DFT results

Compound  Space group  System  Theory  Result  measured
tetragonal In3Rh  P42/mnm, no. 136  at 2 gigapascals  DFT-r2SCAN  lattice constant a 6.998 Å; lattice constant c 7.113 Å; density 8.530 g/cm³; mean distance to the nearest neighbour 2.647 Å; shortest distance from In to its first shell of neighbours 2.646 Å; longest distance from In to its first shell of neighbours 2.757 Å  In3Rh (P42/mnm) at ambient pressure: a = 6.983, c = 7.111 Å (single crystal, single-crystal XRD)
monoclinic C6H12N2S4Sn  C2/c, no. 15  -  rVV10  lattice constant a 8.984 Å; lattice constant b 11.60 Å; lattice constant c 12.16 Å; density 1.979 g/cm³; mean distance to the nearest neighbour 1.302 Å; β of the conventional cell 108.0 °  -
B3Al5As3Sb5  R3m  -  DFT-r2SCAN  lattice constant a 3.994 Å; lattice constant c 79.69 Å; density 4.528 g/cm³; mean distance to the nearest neighbour 2.376 Å  -
tetragonal SnCoLa5  P4/mmm, no. 123  biaxially strained by -1.2% in the (001) plane  DFT-r2SCAN  lattice constant a 4.942 Å; lattice constant c 8.373 Å; density 7.081 g/cm³; mean distance to the nearest neighbour 3.110 Å; shortest distance from Co to its first shell of neighbours 2.956 Å; longest distance from Co to its first shell of neighbours 2.956 Å  -
rhombohedral ZnCo4Si3  R3, no. 146  biaxially strained by -0.8% in the (0001) plane  DFT-r2SCAN  lattice constant a 6.179 Å; lattice constant c 7.888 Å; density 7.360 g/cm³; mean distance to the nearest neighbour 2.272 Å; shortest distance from Zn to its first shell of neighbours 2.389 Å; longest distance from Zn to its first shell of neighbours 2.717 Å  -
CdGeI4  C2/m  -  r²SCAN+rVV10  lattice constant a 15.64 Å; lattice constant b 4.245 Å; lattice constant c 7.331 Å; density 5.338 g/cm³; mean distance to the nearest neighbour 3.002 Å; β of the conventional cell 117.7 °  -
beta-tin selenide  Cmcm, no. 63  biaxially strained by -3% in the (001) plane  r²SCAN+rVV10  lattice constant a 4.120 Å; lattice constant b 11.44 Å; lattice constant c 4.314 Å; density 6.459 g/cm³; mean distance to the nearest neighbour 2.689 Å; shortest distance from Se to its first shell of neighbours 2.689 Å  unstrained SnSe (orthorhombic distorted rock salt, Pnma): density 6.18 g/cm³ (300 K)
FeCoPd6  P4/mmm  at 10 GPa  DFT-PBEsol  lattice constant a 3.755 Å; lattice constant c 7.525 Å; density 11.79 g/cm³; mean distance to the nearest neighbour 2.655 Å; shortest distance from Co to its first shell of neighbours 2.655 Å; longest distance from Co to its first shell of neighbours 2.655 Å  -
orthorhombic cesium lead bromide  -  -  DFT-HSE06  lattice constant a 9.995 Å; lattice constant b 4.634 Å; lattice constant c 17.07 Å; density 4.870 g/cm³; mean distance to the nearest neighbour 3.125 Å; shortest distance from Pb to another atom 2.869 Å  a = 5.874 Å (perovskite, on the paper's own axes), density 4.87 g/cm³ (orthorhombic, 300 K)
paraelectric thiourea (CH4N2S)  -  ε_[001] = -1.2%, uniaxial  HSE06+D3  lattice constant a 7.500 Å; lattice constant b 8.512 Å; density 1.462 g/cm³; mean distance to the nearest neighbour 1.139 Å; shortest distance from S to its first shell of neighbours 1.703 Å; longest distance from S to its first shell of neighbours 1.703 Å  CH4N2S (Pnma): a = 7.657, b = 8.588, c = 5.485 Å (diffraction, on the paper's own axes)
tetragonal CuCoTi  I4mm, no. 107  -  DFT-PBEsol  lattice constant a 3.033 Å; lattice constant c 8.022 Å; density 7.667 g/cm³; mean distance to the nearest neighbour 2.487 Å; shortest distance from Ti to its first shell of neighbours 2.457 Å; longest distance from Ti to its first shell of neighbours 3.033 Å  -
tetragonal Al2SSe2  I41md, no. 109  at 2 gigapascals  DFT-HSE06  lattice constant a 6.863 Å; lattice constant c 10.92 Å; density 3.151 g/cm³; mean distance to the nearest neighbour 2.273 Å; shortest distance from S to its first shell of neighbours 2.197 Å; longest distance from S to its first shell of neighbours 2.197 Å  -
trigonal Al2W3Ti3C4  P3m1, no. 156  -  DFT-r2SCAN  lattice constant a 3.007 Å; lattice constant c 18.71 Å; density 9.038 g/cm³; mean distance to the nearest neighbour 2.227 Å; shortest distance from W to its first shell of neighbours 2.107 Å; longest distance from W to its first shell of neighbours 2.127 Å  -
trigonal Zn5PbTe6  P3m1, no. 156  -  DFT-r2SCAN  lattice constant a 4.352 Å; lattice constant c 22.71 Å; density 5.793 g/cm³; mean distance to the nearest neighbour 2.685 Å  -
orthorhombic Mo13Nb3  Amm2, no. 38  biaxially strained by -0.8% in the (001) plane  DFT-r2SCAN  lattice constant a 8.892 Å; lattice constant b 6.307 Å; lattice constant c 9.075 Å; density 9.959 g/cm³; mean distance to the nearest neighbour 2.715 Å; shortest distance from Nb to its first shell of neighbours 2.728 Å  -
tetragonal InAg3  I4/mmm, no. 139  ε_[001] = -1.6%, uniaxial  DFT-r2SCAN  lattice constant a 4.241 Å; lattice constant c 8.157 Å; density 9.925 g/cm³; mean distance to the nearest neighbour 2.942 Å; shortest distance from In to its first shell of neighbours 2.942 Å; longest distance from In to its first shell of neighbours 2.999 Å  -
C7H3F2As  P21/m  -  HSE06+D3  lattice constant a 3.971 Å; lattice constant b 7.629 Å; lattice constant c 11.96 Å; density 1.833 g/cm³; mean distance to the nearest neighbour 1.257 Å; β of the conventional cell 89.62 °  -
WCo3Si5  I-4m2  +1.6% biaxial strain in the (001) plane  DFT-r2SCAN  lattice constant a 3.866 Å; lattice constant c 16.09 Å; density 6.921 g/cm³; mean distance to the nearest neighbour 2.338 Å; shortest distance from W to its first shell of neighbours 2.354 Å; longest distance from W to its first shell of neighbours 2.354 Å  -
orthorhombic NiCoHfSi2  Cccm, no. 66  -  DFT-r2SCAN  lattice constant a 5.209 Å; lattice constant b 9.646 Å; lattice constant c 5.236 Å; density 8.893 g/cm³; mean distance to the nearest neighbour 2.351 Å; shortest distance from Ni to its first shell of neighbours 2.246 Å  -
ZrRh6Al  P4/mmm  -  DFT-r2SCAN  lattice constant a 5.489 Å; lattice constant c 3.847 Å; density 10.54 g/cm³; mean distance to the nearest neighbour 2.683 Å; shortest distance from Rh to its first shell of neighbours 2.643 Å; longest distance from Rh to its first shell of neighbours 2.847 Å  -
hexagonal AgBr (silver bromide)  P63mc, no. 186  at 3 gigapascals  DFT-PBEsol  lattice constant a 4.327 Å; lattice constant c 6.634 Å; density 5.798 g/cm³; mean distance to the nearest neighbour 2.589 Å; mean distance from the Ag site to its 4 nearest neighbours 2.601 Å  AgBr (bromyrite, Fm-3m) at ambient pressure: density 6.473 g/cm³ (298 K)
tetragonal PdMn2Hf3  P4/mmm, no. 123  biaxially strained by +1% in the (110) plane  DFT-r2SCAN  lattice constant a 3.191 Å; lattice constant c 9.695 Å; density 12.64 g/cm³; mean distance to the nearest neighbour 2.707 Å; shortest distance from Hf to its first shell of neighbours 2.652 Å; longest distance from Hf to its first shell of neighbours 3.191 Å  -
monoclinic K2Ti4O9 (potassium tetratitanate)  C2/m, no. 12  ε_[010] = +1.2%, uniaxial  DFT-HSE06  lattice constant a 18.49 Å; lattice constant b 3.810 Å; lattice constant c 11.97 Å; density 3.412 g/cm³; mean distance to the nearest neighbour 1.942 Å; shortest distance from K to its first shell of neighbours 2.698 Å  K2Ti4O9 (C2/m): a = 18.25, b = 3.79, c = 12.01 Å (on the paper's own axes)
orthorhombic C4H6I2N2Zn  Cmcm, no. 63  at 8 gigapascals  HSE06+D3  lattice constant a 7.719 Å; lattice constant b 9.763 Å; lattice constant c 9.816 Å; density 3.603 g/cm³; mean distance to the nearest neighbour 1.342 Å; shortest distance from N to its first shell of neighbours 1.146 Å  C4H6I2N2Zn (Cmcm): a = 8.705, b = 11.391, c = 10.512 Å (220 K, diffraction, on the paper's own axes)
GaScB6N8  Pmm2  at 1 GPa  r²SCAN+rVV10  lattice constant a 2.657 Å; lattice constant b 11.80 Å; lattice constant c 4.908 Å; density 3.146 g/cm³; mean distance to the nearest neighbour 1.515 Å; mean distance from the Sc site to its 3 nearest neighbours 1.804 Å  -
trigonal Hf2NbCr3N6  P3m1, no. 156  at 2.5 gigapascals  DFT-PBEsol  lattice constant a 3.067 Å; lattice constant c 14.32 Å; density 9.821 g/cm³; mean distance to the nearest neighbour 2.110 Å; shortest distance from Nb to its first shell of neighbours 2.193 Å; longest distance from Nb to its first shell of neighbours 2.201 Å  -
trigonal GeC (germanium carbide)  P3m1, no. 156  -  DFT-r2SCAN  lattice constant a 3.228 Å; lattice constant c 13.22 Å; density 5.889 g/cm³; mean distance to the nearest neighbour 1.978 Å; shortest distance from Ge to its first shell of neighbours 1.977 Å; longest distance from Ge to its first shell of neighbours 1.988 Å  -
tetragonal Ni4CoY2Si3  P-4m2, no. 115  at 6 gigapascals  DFT-PBEsol  lattice constant a 3.840 Å; lattice constant c 9.392 Å; density 6.665 g/cm³; mean distance to the nearest neighbour 2.396 Å; shortest distance from Si to its first shell of neighbours 2.250 Å; longest distance from Si to its first shell of neighbours 2.280 Å  -
BiInO3  Pnma  -  DFT-r2SCAN  lattice constant a 6.046 Å; lattice constant b 8.132 Å; lattice constant c 5.611 Å; density 8.952 g/cm³; mean distance to the nearest neighbour 2.187 Å  a = 5.955, b = 8.386, c = 5.602 Å (diffraction, on the paper's own axes)
rhombohedral SnLa2CaO6  R-3, no. 148  -  DFT-HSE06  lattice constant a 5.957 Å; lattice constant c 14.21 Å; density 6.074 g/cm³; mean distance to the nearest neighbour 2.148 Å  -
monoclinic Ni8RhV2  C2/m, no. 12  -  DFT-r2SCAN  lattice constant a 12.80 Å; lattice constant b 3.525 Å; lattice constant c 5.603 Å; density 9.188 g/cm³; mean distance to the nearest neighbour 2.459 Å; β of the conventional cell 105.3 °  -
cyclododecasulfur (sulfur)  -  biaxially strained by -3% in the (001) plane  r²SCAN+D3(BJ)  lattice constant a 4.489 Å; lattice constant b 8.837 Å; lattice constant c 14.82 Å; density 2.174 g/cm³; mean distance to the nearest neighbour 2.046 Å; shortest distance from S to its first shell of neighbours 2.044 Å  S (Pnnm): a = 4.725, b = 9.104, c = 14.532 Å (diffraction, on the paper's own axes); unstrained S (S12 (orthorhombic), Pnnm): density 2.036 g/cm³